Computed values

compound  space group  theory  theoretical band gap [eV]  experiment
rutile GeO2  P42/mnm  HSE06  3.06  band gap 4.68 eV (rutile, 10 K, optical absorption)
KCaLuH6  #187  PBEsol  1.76  -